{"formula": "Ba2AgO2F", "sg": "R-3m", "xc": "r²SCAN", "average volume per atom [Å^3/atom]": 23}
{"formula": "Mg5ZnO6", "sg": "R32", "case": "+0.5% biaxial strain in the (0001) plane", "xc": "GGA-PBEsol", "average volume per atom [Å^3/atom]": 11}
{"formula": "Ag2GaBO4", "sg": "I-4", "case": "+1.5% biaxial strain in the (001) plane", "xc": "r²SCAN", "average volume per atom [Å^3/atom]": 11}
{"formula": "In2Te", "sg": "Cmcm", "case": "+2% biaxial strain in the (100) plane", "xc": "PET-OMAD-S (machine-learned potential)", "average volume per atom [Å^3/atom]": 30}
{"formula": "ordered MgS0.25Se0.75", "sg": "Pm-3m", "case": "-0.5% uniaxial strain along [001]", "xc": "r²SCAN", "average volume per atom [Å^3/atom]": 20}
{"formula": "Ta2NbSi", "sg": "Ama2", "case": "+1% biaxial strain in the (010) plane", "xc": "PET-MAD-S 1.6 (machine-learned potential)", "average volume per atom [Å^3/atom]": 17}
{"formula": "V2TiSiC4", "sg": "P3m1", "case": "+2.25% uniaxial strain along [0001]", "xc": "MACE-MPA-0 (machine-learned potential)", "average volume per atom [Å^3/atom]": 12}
{"formula": "Ta3W2Mo", "sg": "Cmm2", "xc": "LDA", "average volume per atom [Å^3/atom]": 16}
{"formula": "La2AlTe", "sg": "P4/mmm", "xc": "LDA", "average volume per atom [Å^3/atom]": 31}
{"formula": "ordered InTe0.5Se0.25S0.25", "sg": "R3m", "xc": "r²SCAN+D3(BJ)", "average volume per atom [Å^3/atom]": 32}
{"formula": "ordered Cs0.5Rb0.5LuO2", "sg": "P-6m2", "xc": "MACE-MPA-0 (machine-learned potential)", "average volume per atom [Å^3/atom]": 17}
{"formula": "Hf6Mn3Ni2Ir", "sg": "Immm", "xc": "GGA-PBEsol", "average volume per atom [Å^3/atom]": 16}
{"formula": "BaAl2O4", "sg": "P6_322", "xc": "B1WC", "average volume per atom [Å^3/atom]": 15, "experiment": "volume 14.82 Å³/atom (diffraction)"}
{"formula": "ZrTiZnGa", "sg": "I-4m2", "xc": "LDA", "average volume per atom [Å^3/atom]": 16}
{"formula": "ordered CaTiSn0.5Si0.5O5", "sg": "C2", "case": "+0.75% biaxial strain in the (010) plane", "xc": "HSE", "average volume per atom [Å^3/atom]": 13}
{"formula": "Sr2PdAgN", "sg": "P4/mmm", "xc": "r²SCAN+SOC", "average volume per atom [Å^3/atom]": 22}
{"formula": "ScHfRuCo", "sg": "F-43m", "xc": "MACE-MPA-0 (machine-learned potential)", "average volume per atom [Å^3/atom]": 16}
{"formula": "WAlO4", "sg": "Cmmm", "xc": "SCAN", "average volume per atom [Å^3/atom]": 10, "experiment": "WAlO4 (C2/m): volume 9.78 Å³/atom (diffraction)"}
{"formula": "MgZn4Se3Te2", "sg": "R3m", "xc": "PET-OMat-S (machine-learned potential)", "average volume per atom [Å^3/atom]": 27}
{"formula": "TaHfSi", "sg": "Fmmm", "xc": "HSE", "average volume per atom [Å^3/atom]": 17}
{"formula": "Mg2Zn3S4Se", "sg": "R3m", "xc": "GGA-PBEsol", "average volume per atom [Å^3/atom]": 21}
{"formula": "YScSb2O8", "sg": "I-4m2", "xc": "HISS", "average volume per atom [Å^3/atom]": 14}
{"formula": "Cd3Ga2", "sg": "P-3m1", "xc": "r²SCAN", "average volume per atom [Å^3/atom]": 22}
{"formula": "LiICl", "sg": "P1", "xc": "GGA-PBEsol", "average volume per atom [Å^3/atom]": 31}